Compound, Space group, Case, Functional, Electron effective mass [mₑ], observed
AgBr, Cmcm, on the lattice of InBr, DFT-r2SCAN, 0.26, unstrained AgBr (Fm-3m): electron mass = 0.215 m_e
tetragonal GeO2, -, "under uniaxial strain of +1.6% in the [100] direction, other dimensions fixed", WC, 0.18, -